{"compound": "ordered PbSe₀.₂S₀.₈", "space_group": "C2/m", "method": "r2SCAN+rVV10", "distance to the next valence band [eV]": 0.63}
{"compound": "NbVPd₆", "space_group": "P4/mmm", "method": "r2SCAN meta-GGA", "shear modulus [GPa]": 89.7, "Young's modulus [GPa]": 233, "Poisson ratio": 0.30, "density [g/cm³]": 10.8, "hydrostatic bulk modulus [GPa]": 191, "universal anisotropy index": 0.41}
{"compound": "Ta₅Ga₄", "space_group": "P6₃/mcm", "method": "r2SCAN meta-GGA", "states at Fermi level with spin-orbit coupling [per eV per atom]": 0.28}
{"compound": "Ta3RhIr2", "space_group": "P4/mmm", "method": "r2SCAN meta-GGA", "absorption of a small sphere in water (400 to 700 nm) [μm²/μm³]": 9.2, "absorption of a small sphere in water (700 to 1350 nm) [μm²/μm³]": 7.8}
{"compound": "Y3CuS", "space_group": "Pnma", "method": "r2SCAN meta-GGA", "interband ε2 (0.5 eV)": 48, "interband ε2 (0.75 eV)": 38, "interband ε2 (1 eV)": 36, "interband ε2 (1.25 eV)": 23, "interband ε2 (1.5 eV)": 20, "interband ε2 (2 eV)": 11}
{"compound": "Ag2S", "space_group": "P212121", "method": "r2SCAN meta-GGA", "states at the Fermi level [per eV per atom]": 0.017}
{"compound": "C3H9AlCl2OSi", "space_group": "P21/c", "experiment": "volume 13.44 Å³/atom (176 K, diffraction)", "method": "r2SCAN+rVV10", "volume [Å³/atom]": 12.7}
{"compound": "RbCuInBr6", "space_group": "P1", "method": "r2SCAN+U+rVV10", "mean Bader basin volume (Rb) [Å³]": 29.1, "mean Bader basin volume (Cu) [Å³]": 13.0, "mean Bader basin volume (In) [Å³]": 15.4, "mean Bader basin volume (Br) [Å³]": 38.1}